When MnP-type FeAs in No. 62 is calculated with PBE, the density of states within about 0.4 eV of the Fermi level is 0.588 states/eV per atom and the largest spin moment on one atom is 1.168 μB. In experiments on it, the ordered moment is 0.5 μB (orthorhombic MnP-type, powder, for Fe, 12 K, neutron diffraction).
We ran PBEsol on V4FeS8 in No. 216 and found that its density of states within about 0.4 eV of the Fermi level is 0.907 states/eV per atom, its spin polarisation near the Fermi level is -28.09 % and its largest spin moment on one atom is 3.065 μB.
We ran PBE on Zr3CoNi4Si4 in No. 6 (with the lattice vectors of Ti3CoNi4Si4) and found that its density of states within about 0.4 eV of the Fermi level is 0.613 states/eV per atom.
We ran r2SCAN on CrTaC2 in R-3m (no spin) (remark: doubtful) and found that its density of states within about 0.4 eV of the Fermi level is 0.727 states/eV per atom.
When MgMn6Sn6 in No. 191 (spin-paired calculation) is calculated with LDA (remark: doubtful), the density of states within about 0.4 eV of the Fermi level is 1.667 states/eV per atom.
When MoCr3O8 in No. 10 ([001] axis strained uniaxially by -2.4%) is calculated with PBE, the density of states within about 0.4 eV of the Fermi level is 0.322 states/eV per atom, the spin polarisation near the Fermi level is 65.84 % and the largest spin moment on one atom is 2.496 μB.
When HfMo2N3 in No. 12 is calculated with r²SCAN+rVV10, the density of states within about 0.4 eV of the Fermi level is 0.341 states/eV per atom.
When TaMo3S7Te in No. 8 is calculated with vdW-DF-cx, the density of states within about 0.4 eV of the Fermi level is 0.260 states/eV per atom.
When Ba2LaCu3O7 in No. 47 (under biaxial strain of -1.5% in the (001) plane) is calculated with PBEsol (remark: doubtful), the density of states within about 0.4 eV of the Fermi level is 0.330 states/eV per atom and the energy relative to the unstrained cell is 5.727 meV/atom.
When ordered Ti0.75Hf1.25C in No. 156 is calculated with PBE, the density of states within about 0.4 eV of the Fermi level is 0.604 states/eV per atom.
When MoSTe in No. 156 (ε_biax = +1.5% in the (0001) plane, all other strains zero) is calculated with LDA, the density of states within about 0.4 eV of the Fermi level is 0.129 states/eV per atom.
We ran PBE+D3(BJ) on W2MoVS8 in No. 25 (under biaxial strain of -1% in the (010) plane) and found that its density of states within about 0.4 eV of the Fermi level is 0.240 states/eV per atom, its energy relative to the unstrained cell is 3.216 meV/atom and its mean in-plane stress, positive in tension is -2.897 GPa.
We ran PBE on TiMoN2 in No. 156 (under biaxial strain of +1.2% in the (0001) plane) and found that its density of states within about 0.4 eV of the Fermi level is 0.465 states/eV per atom, its energy relative to the unstrained cell is 4.492 meV/atom and its mean in-plane stress, positive in tension is 6.114 GPa.
When In3B5N8 in P3m1 is calculated with LDA, the density of states within about 0.4 eV of the Fermi level is 0.256 states/eV per atom.
When TaPI in No. 187 ([11-20], [1-100] shear strain component = +1.5%) is calculated with r²SCAN+D3(BJ), the density of states within about 0.4 eV of the Fermi level is 0.543 states/eV per atom, the energy relative to the unstrained cell is 0.766 meV/atom and the shear stress is 0.691 GPa.
When Ni2Cu3Al in Pm (+2.4% biaxial strain in the (001) plane, other dimensions held) is calculated with PBE, the density of states within about 0.4 eV of the Fermi level is 0.785 states/eV per atom, the spin polarisation near the Fermi level is -28.71 %, the largest spin moment on one atom is 0.415 μB, the energy relative to the unstrained cell is 13.58 meV/atom and the mean in-plane stress, positive in tension is 7.213 GPa.